Calculated properties

Calculations on TaWMo2 (Fm-3m) with GGA-PBE yield a lattice constant a of 6.400 Å.
With r²SCAN, we obtain for a Sr_Na center in NaYS₂ (R3̄m) (1 in 7) a lattice constant a of 3.970 Å, a lattice constant c of 20.00 Å, a mean distance from the doped site to its 6 nearest neighbours of 2.927 Å and a change in volume per atom of 0.871 %.
Calculations on a Cd_Al center in AlCu (R3̄m) (1 in 16) with GGA-PBEsol yield a lattice constant a of 2.753 Å, a lattice constant c of 12.22 Å, a mean distance from the doped site to its 12 nearest neighbours of 2.727 Å and a change in volume per atom of 1.269 %.
Calculations on Ga₂Al₃P₂As₃ (Cm) with GGA-PBEsol yield a lattice constant a of 13.10 Å, a lattice constant b of 3.951 Å, a lattice constant c of 9.672 Å and a β of the conventional cell of 119.5 °.
Calculations on Mg substituting for In in Sc3InN4 (Cmmm) (1 in 4) with GGA-PBEsol yield a lattice constant a of 6.341 Å, a lattice constant b of 9.042 Å, a lattice constant c of 3.189 Å, a mean distance from the doped site to its 6 nearest neighbours of 2.270 Å and a change in volume per atom of -1.050 %.
With GGA-PBEsol, we obtain for a Sn_In center (3-fold site) in In₂NAs (R3m) (7.14% Sn) a lattice constant a of 3.878 Å, a lattice constant c of 19.73 Å, a mean distance from the doped site to its 3 nearest neighbours of 2.359 Å and a change in volume per atom of 0.657 %.
With GGA-PBE, we obtain for NaAgSc₂Te₂Se₂ (P4/mmm) a lattice constant a of 5.737 Å and a lattice constant c of 5.907 Å.
Calculations on a P_S center in Zn₃SSe₂ (P3m1) (1 in 4) with r²SCAN yield a lattice constant a of 3.944 Å, a lattice constant c of 9.645 Å, a mean distance from the doped site to its 4 nearest neighbours of 2.321 Å and a change in volume per atom of 0.047 %.
With GGA-PBE, we obtain for a Cd_Ga center in Cu₂InGaSe₄ (I4̄) (1 in 4) a lattice constant a of 5.776 Å, a lattice constant c of 11.68 Å, a mean distance from the doped site to its 4 nearest neighbours of 2.643 Å and a change in volume per atom of 0.988 %.
Calculations on a Te_S center (next to 2 Sn and 1 Ti) in TiSn₃S₈ (R3̄m) (1 in 16) with r²SCAN yield a lattice constant a of 7.396 Å, a lattice constant c of 17.74 Å, a mean distance from the doped site to its 3 nearest neighbours of 2.879 Å and a change in volume per atom of 2.996 %.
With PBE+D3(BJ), we obtain for Cd₂Cl₃Br (P3m1) a lattice constant a of 3.893 Å and a lattice constant c of 11.90 Å.
Calculations on ZrTiH2 (Pmmm) with GGA-PBEsol yield a lattice constant a of 3.025 Å, a lattice constant b of 3.107 Å and a lattice constant c of 4.767 Å.
With GGA-PBEsol, we obtain for Hg substituting for Cu in half-Heusler MgCuSb (F-43m) (1 in 8) a lattice constant a of 6.247 Å, a mean distance from the doped site to its 8 nearest neighbours of 2.838 Å and a change in volume per atom of 4.000 %.
With GGA-PBEsol, we obtain for a Sn_Al center (site 2 of 4) in GaAlAsSb (Pm) (25% Sn) a lattice constant a of 7.266 Å, a lattice constant b of 4.242 Å, a lattice constant c of 14.08 Å, a mean distance from the doped site to its 4 nearest neighbours of 2.771 Å and a change in volume per atom of 3.708 %.
With GGA-PBEsol, we obtain for WC-type TaN a lattice constant a of 2.926 Å and a lattice constant c of 2.874 Å. In the lab, it shows a = 2.936, c = 2.885 Å (B_h).
Calculations on a Sn_As center in FeAsS (P2₁/c) (25% Sn) with GGA-PBEsol yield a lattice constant a of 5.745 Å, a lattice constant b of 5.679 Å, a lattice constant c of 5.749 Å, a mean distance from the doped site to its 4 nearest neighbours of 2.502 Å and a change in volume per atom of 4.620 %.
Calculations on Br substituting for Se in a sheet of Al2SeS (1 in 9) with GGA-PBE yield a lattice constant a of 3.668 Å, a height between the outermost atoms of 4.894 Å, a mean distance from the doped site to its 3 nearest neighbours of 2.626 Å and a change in area per atom of -0.553 %.
Calculations on a Hf_Ti center in Heusler TiRu₂Al (Fm3̄m) (1 in 8) with GGA-PBEsol yield a lattice constant a of 6.049 Å, a mean distance from the doped site to its 8 nearest neighbours of 2.661 Å and a change in volume per atom of 1.165 %.
With r²SCAN, we obtain for orthorhombic BaPbO₃ a lattice constant a of 6.053 Å, a lattice constant b of 8.546 Å, a lattice constant c of 6.128 Å, a density of 8.225 g/cm³ and a mean distance to the nearest neighbour of 2.278 Å. In experiments on it, a = 6.007, b = 8.476, c = 6.063 Å (diffraction, on the paper's own axes). In experiments on BaPbO3 (perovskite, Pm-3m), the density is 8.3 g/cm³.
Calculations on CaHCl (P6₃/mmc) with GGA-PBE yield a lattice constant a of 3.845 Å, a lattice constant c of 8.155 Å, a density of 2.434 g/cm³, a mean distance to the nearest neighbour of 2.485 Å and a shortest distance between two atoms of 2.220 Å. In the lab, CaHCl (PbClF type, P4/nmm) shows a density of 2.45 g/cm³ (298 K).
With r²SCAN, we obtain for a Fe_Co center in Co₂NiSi₆ (P3̄m1) (12.5% Fe) a lattice constant a of 3.761 Å, a lattice constant c of 9.265 Å, a mean distance from the doped site to its 8 nearest neighbours of 2.292 Å and a change in volume per atom of 0.160 %.
With GGA-PBEsol, we obtain for Ga3PAs2 (P63mc) a lattice constant a of 3.936 Å, a lattice constant c of 19.47 Å, a density of 4.958 g/cm³, a mean distance to the nearest neighbour of 2.401 Å and a shortest distance between two atoms of 2.366 Å.
With GGA-PBEsol, we obtain for FeSi-type RuSi (P213) a lattice constant a of 4.695 Å, a density of 8.289 g/cm³, a mean distance to the nearest neighbour of 2.387 Å and a shortest distance between two atoms of 2.387 Å. When it is measured, a = 4.7 Å (cubic, T^4) and the density is 8.25 g/cm³ (FeSi type).
Calculations on In₂SeS (P3̄m1) with PBE+D3(BJ) yield a lattice constant a of 3.945 Å, a lattice constant c of 16.39 Å, a density of 5.120 g/cm³, a mean distance to the nearest neighbour of 2.592 Å and a mean spacing of the layers of 8.197 Å.
With r²SCAN, we obtain for ThCu2Si2 (I4/mmm) a lattice constant a of 4.118 Å and a lattice constant c of 9.743 Å. Experiment gives ThCu2Si2 (I4/mmm) a = 4.104, c = 9.864 Å (ThCr2Si2 type, X-ray diffraction).
With GGA-PBEsol, we obtain for Pb₂SSe (R3̄m) a lattice constant a of 4.239 Å and a lattice constant c of 20.76 Å.
With GGA-PBE, we obtain for Li2F (P-3m1) a lattice constant a of 2.887 Å and a lattice constant c of 5.056 Å.
With rev-vdW-DF2, we obtain for α-SnSe a lattice constant a of 11.71 Å, a lattice constant b of 4.208 Å, a lattice constant c of 4.439 Å, a density of 6.000 g/cm³, a mean distance to the nearest neighbour of 2.777 Å and a mean spacing of the layers of 5.857 Å. When it is measured, a = 11.48 Å (orthorhombic Pnma, Pnma setting, powder X-ray diffraction, on the paper's own axes) and the density is 6.179 g/cm³ (273 K).
With LDA, we obtain for a Sn_As center in Ga₂AsBi (R3m) (1 in 13) a lattice constant a of 4.189 Å, a lattice constant c of 20.82 Å, a mean distance from the doped site to its 4 nearest neighbours of 2.591 Å and a change in volume per atom of 0.519 %.
With GGA-PBE, we obtain for vacancy-ordered double perovskite Rb2TiCl6 (Fm-3m) a lattice constant a of 10.23 Å, a density of 2.677 g/cm³, a mean distance to the nearest neighbour of 2.642 Å and a shortest distance between two atoms of 2.362 Å. Measurements on it find a = 9.94 Å (K2PtCl6 type (J1_1)) and a density of 2.92 g/cm³ (298 K).
Calculations on a N_O center (next to 1 Al and 2 Ga) in GaAlO₃ (Cm) (1 in 18) with GGA-PBE yield a lattice constant a of 12.34 Å, a lattice constant b of 3.020 Å, a lattice constant c of 5.740 Å, a mean distance from the doped site to its 3 nearest neighbours of 1.883 Å and a change in volume per atom of 0.768 %.
Calculations on Cd₅HgSTe₅ (P1) with GGA-PBEsol yield a lattice constant a of 4.526 Å, a lattice constant b of 8.683 Å, a lattice constant c of 10.74 Å, a density of 6.064 g/cm³, a mean distance to the nearest neighbour of 2.721 Å and a mean distance from S to its 4 nearest neighbours of 2.591 Å.